First-principles data

[r²SCAN+rVV10] RbTlCdTe3 (Cc): enthalpy of formation = -0.60 eV atom⁻¹
[DFT-r2SCAN] orthorhombic ZnGe8S (#44): enthalpy of formation = -0.15 eV atom⁻¹
[rev-vdW-DF2] rhombohedral Li3(O2)F (#167): enthalpy of formation = -2.02 eV atom⁻¹
[DFT-r2SCAN] AlB2-type NbB2 (P6/mmm): enthalpy of formation = -0.75 eV atom⁻¹ [lab value: formation enthalpy = -198 kJ/mol (298 K, calorimetry)]
[DFT-r2SCAN] tetragonal SmAgBi2 (#129): enthalpy of formation = -0.58 eV atom⁻¹
[DFT-PBEsol] cubic Mg3GeBr3 (#221): enthalpy of formation = -0.78 eV atom⁻¹
[DFT-r2SCAN] rhombohedral Sc2AsTe (#166): enthalpy of formation = -1.51 eV atom⁻¹
[DFT-r2SCAN] tetragonal Hf2SiAsTe2 (#115): enthalpy of formation = -0.83 eV atom⁻¹
[DFT-r2SCAN] tetragonal Ca3Ta2Si (#129): enthalpy of formation = -0.16 eV atom⁻¹
[r²SCAN+rVV10] tetragonal Th2SnN2 (#139): enthalpy of formation = -1.57 eV atom⁻¹
[DFT-r2SCAN] orthorhombic SmRhBi (#62): enthalpy of formation = -0.83 eV atom⁻¹
[r²SCAN+rVV10] Cs2TlSb7 (P-1): enthalpy of formation = -0.21 eV atom⁻¹
[HSE06+D3] orthorhombic Hg2BeTe3 (#36): enthalpy of formation = -0.27 eV atom⁻¹
[r²SCAN+rVV10] tetragonal Tl2In4GeSe8 (#75): enthalpy of formation = -0.54 eV atom⁻¹
[DFT-r2SCAN] trigonal CaLaSiI3 (#164): enthalpy of formation = -1.56 eV atom⁻¹
[DFT-r2SCAN] SnOF2 (C2/c): enthalpy of formation = -2.30 eV atom⁻¹
[HSEsol] rhombohedral ZnFeSe2 (#160): enthalpy of formation = -0.72 eV atom⁻¹
[r²SCAN+rVV10] monoclinic Be5Te4S (#9): enthalpy of formation = -0.57 eV atom⁻¹
[r²SCAN+rVV10] rhombohedral KAu3SnSi2Te6 (#146): enthalpy of formation = -0.18 eV atom⁻¹
[DFT-r2SCAN] orthorhombic RhGe (#62): enthalpy of formation = -0.56 eV atom⁻¹ [lab value: formation enthalpy = -110 kJ/mol (by direct synthesis calorimetry)]
[DFT-r2SCAN] trigonal TlAgPa2N4 (#164): enthalpy of formation = -1.08 eV atom⁻¹
[r²SCAN+rVV10] monoclinic Cd4SiAs4 (#4): enthalpy of formation = -0.14 eV atom⁻¹
[r²SCAN+rVV10] trigonal Li4Hg2P2Se (#164): enthalpy of formation = -0.65 eV atom⁻¹
[DFT-r2SCAN] HgZn2Se3 (Cmc21): enthalpy of formation = -0.64 eV atom⁻¹
[DFT-r2SCAN] orthorhombic CdAs2 (#20): enthalpy of formation = -0.11 eV atom⁻¹ [lab value: CdAs2 (I4122): formation enthalpy = -23.4 kJ/mol, or -0.0808 eV per atom (by electromotive force measurements)]
[DFT-r2SCAN] TiNb3 (Fm-3m): enthalpy of formation = 0.04 eV atom⁻¹
[DFT-HSE06] trigonal CuScTe2 (#156): enthalpy of formation = -0.96 eV atom⁻¹
[DFT-r2SCAN] trigonal KAl3SnBiSb3 (#156): enthalpy of formation = -0.24 eV atom⁻¹
[DFT-r2SCAN] orthorhombic SrScCrO4 (#62): enthalpy of formation = -3.13 eV atom⁻¹
[r²SCAN+rVV10] tetragonal Ta5W4Sb3 (#131): enthalpy of formation = 0.08 eV atom⁻¹
[r²SCAN+rVV10] Sb4TeSe5 (P21/m): enthalpy of formation = -0.25 eV atom⁻¹
[optB86b-vdW] rhombohedral Li2Pd (#166): enthalpy of formation = -0.27 eV atom⁻¹